Computed values

| Compound | Space group | Case | experimental value | Method | Remark | Result |
|---|---|---|---|---|---|---|
| TaWV2C4 | C2/m | - | - | HSE06 | - | electronic DOS in a window of about ±0.2 eV centered on the Fermi energy 0.296 states/eV per atom |
| CoNi3S4 | P-43m | - | - | SOGGA | - | volume 15.5 Å³/atom |
| CuCoLa2Mg | No. 123 | - | - | SCAN | - | calculated band gap 0.00 eV |
| Ru7Rh | No. 225 | - | - | PBEsol | - | ΔH_f 0.09 eV atom⁻¹ |
| Ga2Mo5C3 | No. 166 | - | - | PET-OMat-S (machine-learned potential) | - | ΔH_f -0.11 eV atom⁻¹ |
| Al2Ga3Zr3 | No. 47 | - | - | r2SCAN-L | - | electronic DOS in a window of about ±0.2 eV centered on the Fermi energy 0.486 states/eV per atom |
| beta-MnO2 | No. 136 | +1.5% biaxial strain parallel to (001) | unstrained MnO2 (P42/mnm): volume = 9.21 Å³/atom (diffraction) | HSE06 | - | volume 9.3 Å³/atom |
| PdPt3S8 | No. 166 | - | - | rev-vdW-DF2 | doubtful | directionally averaged hole effective mass (harmonic mean) 1.833 m_e |
| AlRhTa4 | No. 97 | - | - | MACE-MPA-0 (machine-learned potential) | - | elastic stiffness coefficient c44 52.73 GPa; Poisson's ratio (Voigt–Reuss–Hill average) 0.386; polycrystalline P-wave velocity 4.723 km s⁻¹; aggregate shear-wave velocity V_S 2.036 km s⁻¹; Θ_D (elastic) 264.8 K |
| Sn3Pb4S6Se | No. 8 | - | - | N12 | - | volume 26.0 Å³/atom |
| Mn2Li14O9 | No. 147 | - | - | SCAN+rVV10 | - | net magnetization 0.40 μ_B/atom |
| Ca2Mg2CsAs3 | No. 47 | - | - | PET-MAD-S 1.6 (machine-learned potential) | - | bulk modulus 24 GPa |
| Ca2Co3P | R-3m | - | - | PBEsol | - | ΔH_f -0.24 eV atom⁻¹ |
| GaMn4V3 | No. 47 | - | - | PBEsol | - | VRH shear modulus G 114.9 GPa; isotropic Young's modulus in the Voigt–Reuss–Hill (VRH) scheme 295.4 GPa; Poisson's ratio (Voigt–Reuss–Hill average) 0.285; polycrystalline P-wave velocity 6.956 km s⁻¹; aggregate shear-wave velocity V_S 3.812 km s⁻¹; Θ_D (elastic) 558.8 K |
| VGaMn3Se8 | No. 160 | +1% biaxial strain parallel to (0001) | - | r2SCAN | doubtful | electronic DOS in a window of about ±0.4 eV centered on the Fermi energy 0.310 states/eV per atom; spin polarization ratio near the Fermi energy 32.48 %; highest spin moment of any atom 3.042 μB |
| TaLi7O6 | No. 146 | - | - | r2SCAN | - | directionally averaged hole effective mass (harmonic mean) 1.203 m_e |
| CdPb4Te5 | No. 139 | +1% biaxial strain parallel to (001) | - | PBEsol | - | calculated smallest direct gap 0.851 eV |
| scheelite-type WBaO4 | - | -1% biaxial strain parallel to (100) | unstrained WBaO4 (I41/a): refractive index = 1.84 | HSE06+BSE | - | binding energy E_b of the lowest-energy direct exciton 2.027 eV; energy of the first bright exciton 4.660 eV; index of refraction n at a wavelength of 589 nm accounting for electron-hole attraction 1.925 |
| IrMnMoGe | No. 216 | +2% axial strain along [001] at fixed cross-section | - | PBEsol | doubtful | calculated band gap 0.00 eV |
| FeIr2Ga3 | P4/mmm | on the lattice of FeCo2Ga3 | - | r2SCAN | doubtful: it relaxed to a cell whose proportions differ from the given one's by over 8% | electronic DOS in a window of about ±0.2 eV centered on the Fermi energy 0.359 states/eV per atom; VRH shear modulus G 112.8 GPa; isotropic Young's modulus in the Voigt–Reuss–Hill (VRH) scheme 304.1 GPa; elastic stiffness coefficient c11 594.6 GPa; elastic stiffness coefficient c12 199.1 GPa; elastic stiffness coefficient c13 305.5 GPa |
| BaHfTa2O8 | P-3m1 | - | - | r2SCAN | - | volume 18.0 Å³/atom |
| B2 InPd | - | +3.6% biaxial strain parallel to (110) | - | optB86b-vdW | doubtful | average Fermi velocity 9.664 10⁵ m/s |
| C6H4BrNO | No. 4 | at p = 8 GPa | C6H4BrNO (P21) at ambient pressure: volume = 11.84 Å³/atom (100 K, diffraction) | HSE06+D3 | - | volume 9.0 Å³/atom |
| TiZr4LuGe4 | No. 83 | - | - | HSE06 | - | ΔH_f -0.83 eV atom⁻¹ |
| BaZnHgGa2 | Imm2 | - | - | r2SCAN | - | calculated band gap 0.00 eV |
| CrMgRbCl6 | No. 149 | AFM, alternating (10-10) planes | - | HSE06 | - | calculated band gap 4.27 eV |
| GaPt2Fe | No. 139 | +2% axial strain along [001] at fixed cross-section | - | r2SCAN | - | electronic DOS in a window of about ±0.2 eV centered on the Fermi energy 0.345 states/eV per atom; average Fermi velocity 6.400 10⁵ m/s; spin polarization ratio near the Fermi energy -35.11 %; highest spin moment of any atom 3.150 μB |
| CuIn2AsSe2 | I-4m2 | - | - | MACE-MPA-0 (machine-learned potential) | - | elastic stiffness coefficient c44 28.98 GPa; Poisson's ratio (Voigt–Reuss–Hill average) 0.329; polycrystalline P-wave velocity 3.765 km s⁻¹; aggregate shear-wave velocity V_S 1.899 km s⁻¹; Θ_D (elastic) 211.7 K |
| Ni3IrZr2Si4 | No. 115 | +1% biaxial strain parallel to (001) | - | PBEsol | - | volume 13.9 Å³/atom |
| ZnAgCaSi2 | No. 22 | F222-ordered | - | SCAN+rVV10 | doubtful: it includes the strain energy of another functional's geometry | ΔH_f -0.33 eV atom⁻¹ |
| Ba3Ge4 | No. 65 | -0.5% biaxial strain parallel to (001) | - | PET-MAD-S 1.6 (machine-learned potential) | - | strain energy 0.321 meV atom⁻¹; mean in-plane stress σ_∥ (positive = tensile) -0.319 GPa |
| VInBaF6 | No. 156 | moments aligned in the same direction | - | HSE06 | - | calculated band gap 3.16 eV |